Simulation summary

Crystal, Symmetry, Case, Functional, Remark, Result, lab value
Hf₂STe₃, "Pm, #6", "Sb substituting for Te (Sb_Te) (site 2 of 3), 1 out of 12", r2SCAN+D3(BJ), -, substitution energy 1.67 eV, -
Cs₃PtO₄, "I4/mmm, #139", "N substituting for O (N_O), 1 out of 16", r²SCAN, -, substitution energy 3.26 eV, -
TiNi3Si4, Pm, "neutral Si vacancy (site 3 of 4), 32-atom cell, from the pure elements", GGA-PBEsol, -, formation energy 2.23 eV, -
Y₄SiPTe₂, "P2/m, #10", -, r²SCAN, -, density 5.202 g/cm³; mean distance to the nearest neighbour 2.922 Å; lattice constant a 7.245 Å; lattice constant b 4.182 Å; lattice constant c 7.460 Å; β of the conventional cell 108.9 °, -
Hf₄Ta₄TeSe₃, "I4mm, #107", -, rVV10, -, volume 21.7 Å³/atom, -
(10-11) hexagonal iron monogermanide surface, "P6/mmm, #191", 7.7 Å thick, HSE12s, -, density of states within about 0.2 eV of the Fermi level 0.281 states/eV per atom; spin polarisation near the Fermi level -14.77 %; largest spin moment on one atom 3.044 μB, -
Sr₄RhAg₂, -, "(110) film, thickness t ≈ 13 Å (ordered-cell indices), Ca substitution at the outermost Sr sites", DFT-LDA, -, work function 2.15 eV, -
(100) Ni₂InTe surface, "Pbcm, #57", 7.9 Å thick, HSE, doubtful, density of states within about 0.2 eV of the Fermi level 0.434 states/eV per atom, -
HfTa₃C₄, "I4/mmm, #139", "Nb substituting for Ta (Nb_Ta) (site 1 of 2), 1 out of 12", BEEF-vdW, doubtful: it includes the strain energy of another functional's geometry, substitution energy 0.06 eV, -
BaScAuTe₃, "Cmcm, #63", "Se substituting for Te (Se_Te) (3-fold site), 1 out of 18", r2SCAN+SOC, doubtful: it includes the strain energy of another functional's geometry, substitution energy -0.48 eV, -
(11-20) FeCo₅Pd₂ surface, "P3m1, #156", 3.8 Å thick, r²SCAN, -, density of states within about 0.2 eV of the Fermi level 0.839 states/eV per atom; spin polarisation near the Fermi level -61.53 %; largest spin moment on one atom 3.277 μB, -
Mo3Ru2Ni, P-6m2, "(11-20) surface, 4.1 Å film", HSE, doubtful: it includes the strain energy of another functional's geometry, surface energy 2.66 J/m2, -
CdHgTe2, P3m1, "(11-20) surface, 11.5 Å film", HLE17, -, electron affinity 5.12 eV, -
TaMnCo₂, "Fm-3m, #225", -, GGA-PBEsol, -, formation energy -0.13 eV/atom, -
Zn2Mo3O8, P63mc, -, r²SCAN, doubtful: a label or description may not fit the structure that was computed, lattice constant a 5.757 Å; lattice constant c 10.43 Å, "a = 5.782, c = 9.934 Å (293 K, diffraction)"
Cu₃AuAg₆, "C2, #5", -, MACE-MPA-0 (machine-learned potential), -, shear modulus (Hill average) 26.65 GPa; Young's modulus (Hill average) 73.22 GPa; highest zone-centre vibration of the computed cell 175.2 cm⁻¹; Poisson's ratio (Hill average) 0.373; longitudinal speed of sound in a polycrystal 3.545 km/s; transverse speed of sound in a polycrystal 1.593 km/s, -
Co₂PtNi₃Al₆, -, "(100) film, ~12 Å slab cut parallel to {102} of the tetragonal parent structure, with Ru occupying the outermost Co sites", HSE12, -, density of states within about 0.2 eV of the Fermi level 0.218 states/eV per atom; spin polarisation near the Fermi level 17.10 %; largest spin moment on one atom 1.472 μB, -
ScZr₄TiSi₄, "P4/m, #83", "Ni substituting for Si (Ni_Si), 1 out of 16", HSE, -, substitution energy 1.82 eV, -
(10-10) Sc₃CoIn surface, "P6₃/mmc, #194", 5.9 Å thick, GGA-PBEsol, -, work function 3.69 eV, -
La₂Au₃AgAl₄, "P-4m2, #115", "neutral Au antisite on the Al site (Au_Al) (site 2 of 3), pure-element reservoirs, 30-atom supercell", GGA-PBEsol, -, formation energy 0.88 eV, -
ScCuZnAl, "F-43m, #216", -, MS-B86bl, -, density of states within about 0.4 eV of the Fermi level 0.284 states/eV per atom, -
(110) Sc₂RuSn surface, "P4/mmm, #123", 4.5 Å thick, GGA-PBEsol, -, density of states within about 0.2 eV of the Fermi level 0.715 states/eV per atom, -
paratellurite (TeO2), -, "Au substituting for Te, 1 in 8", optPBE-vdW, doubtful: it includes the strain energy of another functional's geometry, substitution energy 4.07 eV, -
ZrS, P4/nmm, -, r²SCAN, -, lattice constant a 3.590 Å; lattice constant c 5.587 Å; density 5.688 g/cm³; mean distance to the nearest neighbour 2.622 Å; mean distance from S to its 6 nearest neighbours 2.679 Å, "a = 3.55, c = 6.31 Å (tetragonal)"